compound & symmetry & functional & remark & result & expt. \\
\hline
Na2LiGa3Te6 & I4/mcm, tetragonal & r2SCAN+rVV10 & - & calculated density 5.13 g/cc; formation energy with respect to competing phases 41 meV atom⁻¹; E_coh 3.01 eV/atom & - \\
TlPbLaF6 & P3, trigonal & GGA-PBEsol & - & E_f -2.99 eV/atom & - \\
Na2PdH6 & Fm-3m, cubic & r²SCAN & - & magnetic moment 0.00 μB per atom & - \\
Li5OBr3 & Immm, orthorhombic & r²SCAN & - & static dielectric constant 18.2 & - \\
Si(NH2)2 & Cmc21 & r2SCAN+rVV10 & - & magnetic moment 0.00 μB per atom & - \\
BaSnS2 & P21/c, monoclinic & r²SCAN & without LO-TO splitting & maximum zone-center phonon frequency (no LO-TO splitting) 291 cm^-1 & - \\
MgPd2Si & Fm-3m, cubic & r²SCAN & - & calculated density 7.67 g/cc; E_coh 4.25 eV/atom; DOS at EF 0.354 per eV per atom & - \\
KAg2SbS4 & I-42m & r2SCAN+rVV10 & - & mean atomic volume 24.6 A^3/atom & volume 25.01 Å³/atom (diffraction) \\